Computed values

We ran r2SCAN meta-GGA on substitutional oxygen on the nitrogen site (O_N) in Hf3ZrN (space group No. 221) (1 in 8) and found that its a-axis lattice constant is 4.509 Å, its mean dopant–neighbour distance over the 6 closest atoms is 2.280 Å and its relative change in volume per atom is -0.024 %.

We ran DFT (PBEsol) on SrPb2Te3 (space group No. 71) and found that its a-axis lattice constant is 4.601 Å, its length of lattice vector b is 6.497 Å, its unit cell dimension c is 13.85 Å, its ρ is 7.098 g/cm3, its mean nearest-neighbour (NN) spacing is 3.233 Å and its average distance from Te to its 6 nearest neighbors is 3.256 Å.

We ran r2SCAN meta-GGA on Yb7Au3 (space group No. 186) and found that its a-axis lattice constant is 10.13 Å and its unit cell dimension c is 6.390 Å. In experiments on Yb7Au3 (P63mc), a = 10.372, c = 6.514 Å (diffraction).

When Y2NiGe3 (space group No. 191) is calculated with DFT (PBEsol), the a-axis lattice constant is 8.129 Å, the unit cell dimension c is 3.999 Å, the ρ is 6.594 g/cm3, the mean nearest-neighbour (NN) spacing is 2.528 Å and the average distance from Y to its 12 nearest neighbors is 3.084 Å.

We ran r2SCAN meta-GGA on substitutional tellurium on the tantalum site (Te_Ta) in Ta2O5 (space group No. 65) (25% Te) and found that its a-axis lattice constant is 3.890 Å, its length of lattice vector b is 13.05 Å, its unit cell dimension c is 3.865 Å, its mean dopant–neighbour distance over the 6 closest atoms is 2.034 Å and its relative change in volume per atom is 1.581 %.

We ran r2SCAN meta-GGA on fcc Al and found that its a-axis lattice constant is 3.988 Å. Measurements on it find a = 4.05 Å.

We ran r2SCAN meta-GGA on substitutional silicon on the aluminum site (Si_Al) in cryolite (Na3AlF6) (1 in 4) and found that its a-axis lattice constant is 5.431 Å, its length of lattice vector b is 5.642 Å, its unit cell dimension c is 9.482 Å, its mean dopant–neighbour distance over the 6 closest atoms is 1.710 Å and its relative change in volume per atom is 3.599 %.

When Y substituting for Tb in TbCu4In (space group F-43m) (1 in 4) is calculated with DFT (PBEsol), the a-axis lattice constant is 7.132 Å, the mean dopant–neighbour distance over the 16 closest atoms is 2.990 Å and the relative change in volume per atom is -0.054 %.